{"formula": "GaAlSb2", "sg": "Cm", "case": "+3.6% uniaxial strain along [100]", "xc": "HSE06@PBE", "computed minimum direct energy gap [eV]": 1.025}
{"formula": "Hf2TiNbN4", "sg": "Pmmm, no. 47", "case": "under biaxial strain of +1% in the (100) plane", "xc": "GGA-PBEsol", "computed bandgap energy [eV]": 0.00}
{"formula": "Si3C2Ge", "sg": "Imm2, no. 44", "xc": "PET-OMat-S (machine-learned potential)", "volume per atom [Å^3/atom]": 13.3}
{"formula": "LaLuTi2O6", "sg": "I-42m, no. 121", "xc": "SevenNet-0 (machine-learned potential)", "volume per atom [Å^3/atom]": 11.9}
{"formula": "Hf5NbC2N4", "sg": "P-3m1, no. 164", "xc": "PW91", "density of electronic states g(E) within roughly 0.4 eV on either side of the Fermi level [states/eV per atom]": 0.290}
{"formula": "Al4S3Se3", "sg": "P2/m, no. 10", "case": "uniaxially strained by +1.5% along [100]", "xc": "PBE+D3(BJ)", "length of lattice vector a [angstrom]": 6.251, "cell parameter along the b axis [angstrom]": 3.542, "lattice constant c [angstrom]": 8.989, "mass per unit volume [g/cm^3]": 3.680, "average nearest-neighbour interatomic distance [angstrom]": 2.405, "shortest center-to-vertex distance in the Se coordination polyhedron [angstrom]": 2.436}
{"formula": "LiMnO2", "sg": "P-1, no. 2", "xc": "SCAN", "maximum local spin moment [μ_B]": 3.563, "expt.": "LiMnO2 (Pmmn): ordered moment = 3.69 μB (for Mn, at 11 K, by neutron diffraction, on a powder)"}
{"formula": "Ba2ZrPbO6", "sg": "I4/m, no. 87", "case": "under biaxial strain of -0.8% in the (001) plane", "xc": "MACE-MPA-0 (machine-learned potential)", "volume per atom [Å^3/atom]": 15.7}
{"formula": "Ti4CN3", "sg": "C2/m, no. 12", "case": "uniaxially strained by +0.8% along [100]", "xc": "GGA-PBEsol", "density of electronic states g(E) within roughly 0.2 eV on either side of the Fermi level [states/eV per atom]": 0.358, "energy difference ΔE with respect to the unstrained lattice [meV per atom]": 0.842, "σ (uniaxial, tension positive) [GPa]": 3.717}
{"formula": "HfTi4N5", "sg": "R-3m, no. 166", "case": "uniaxially strained by -1.5% along [11-20]", "xc": "r²SCAN+D3(BJ)", "density of electronic states g(E) within roughly 0.2 eV on either side of the Fermi level [states/eV per atom]": 0.405}
{"formula": "LaYSc2O6", "sg": "P-6m2, no. 187", "xc": "SevenNet-0 (machine-learned potential)", "ΔHf [eV/atom]": -3.54}
{"formula": "Ta3NbC4", "sg": "C2/c, no. 15", "xc": "MACE-MPA-0 (machine-learned potential)", "compression modulus [GPa]": 372}
{"formula": "Sc6YN7", "sg": "Immm, no. 71", "xc": "GGA-PBE", "volume per atom [Å^3/atom]": 12.0}
{"formula": "ferroelectric LiTaO3", "case": "uniaxially strained by -1.6% along [0001]", "xc": "HSE06@PBE", "computed bandgap energy [eV]": 5.76, "expt.": "unstrained LiTaO3 (R3c): band gap = 4.5 eV (UV absorption edge)"}
{"formula": "AlBN2", "sg": "P3m1, no. 156", "case": "-4.5% (0001) biaxial strain, out-of-plane dimension fixed", "xc": "HSE", "computed bandgap energy [eV]": 4.84}
{"formula": "RuCoPtSi6", "sg": "P3m1, no. 156", "case": "shear strain of +2.25% between the [1-100] and [0001] directions", "xc": "GGA-PBE", "density of electronic states g(E) within roughly 0.2 eV on either side of the Fermi level [states/eV per atom]": 0.382}
{"formula": "SrNi2Ge2O7", "sg": "Cmcm, no. 63", "xc": "r²SCAN", "maximum local spin moment [μ_B]": 1.690}
{"formula": "MgZnO2", "sg": "R3m, no. 160", "xc": "r²SCAN", "computed bandgap energy [eV]": 2.19, "expt.": "MgZnO2 (alloy, P63mc): band gap = 4.5 eV (film)"}
{"formula": "B2 AlPd", "sg": "Pm-3m", "case": "+1.6% uniaxial strain along [110], other dimensions held", "xc": "GGA-PBEsol", "average nearest-neighbour interatomic distance [angstrom]": 2.635, "shortest center-to-vertex distance in the Pd coordination polyhedron [angstrom]": 2.635, "longest Pd–neighbour distance in the first coordination sphere [angstrom]": 2.663}
{"formula": "InScN2", "sg": "P3m1, no. 156", "xc": "GGA-PBEsol", "remark": "doubtful", "directionally averaged hole effective mass (harmonic mean) [m0]": 0.567}
{"formula": "InVO2S2", "sg": "Cmmm, no. 65", "xc": "PET-MAD-S 1.6 (machine-learned potential)", "remark": "without LO-TO splitting", "highest Γ-point phonon frequency [cm⁻¹]": 649}
{"formula": "halite (NaCl)", "xc": "r²SCAN", "directionally averaged hole effective mass (harmonic mean) [m0]": 1.328, "melting temperature Tm [K]": 1058, "expt.": "melting point = 800 °C (halite)"}
{"formula": "Sm2CoNiO6", "sg": "P21/c", "xc": "PBE+U", "length of lattice vector a [angstrom]": 5.337, "cell parameter along the b axis [angstrom]": 5.567, "lattice constant c [angstrom]": 9.286, "angle β between the conventional lattice vectors a and c [deg]": 125.1}
{"formula": "rock-salt CaS", "sg": "Fm-3m", "case": "+1.5% biaxial strain in the (001) plane", "xc": "WC", "directionally averaged hole effective mass (harmonic mean) [m0]": 0.495}
{"formula": "AuZnGa4", "sg": "Pmn21", "xc": "GGA-PBEsol", "volume per atom [Å^3/atom]": 17.4}
{"formula": "Ge4SSe3", "sg": "P21, no. 4", "case": "uniaxially strained by +2.4% along [010]", "xc": "rev-vdW-DF2", "longest Ge–neighbour distance in the first coordination sphere [angstrom]": 2.610, "avg. transverse strain εT [%]": -0.624}
{"formula": "GeTiO4", "sg": "P-4m2, no. 115", "xc": "AM05", "computed minimum direct energy gap [eV]": 1.762}
{"formula": "MgCoO2", "sg": "Cm", "xc": "GGA-PBE", "length of lattice vector a [angstrom]": 5.655, "cell parameter along the b axis [angstrom]": 3.274, "lattice constant c [angstrom]": 5.155, "mass per unit volume [g/cm^3]": 4.009, "average nearest-neighbour interatomic distance [angstrom]": 1.957, "angle β between the conventional lattice vectors a and c [deg]": 90.13}
{"formula": "Co3Fe", "sg": "C2/m, no. 12", "xc": "EAM (force field)", "remark": "without LO-TO splitting", "highest Γ-point phonon frequency [cm⁻¹]": 307}
{"formula": "Ti2N2O", "sg": "I4/mmm, no. 139", "xc": "r²SCAN", "volume per atom [Å^3/atom]": 14.1}
{"formula": "CPH6F", "case": "sheet", "xc": "r²SCAN", "height difference Δz between the highest and lowest atoms [angstrom]": 2.543, "length of lattice vector a [angstrom]": 5.249, "mean P-site bond distance (CN = 3) [angstrom]": 1.443}
{"formula": "rock-salt KF", "xc": "PBE+D4", "compression modulus [GPa]": 31, "expt.": "bulk modulus = 30.5 GPa"}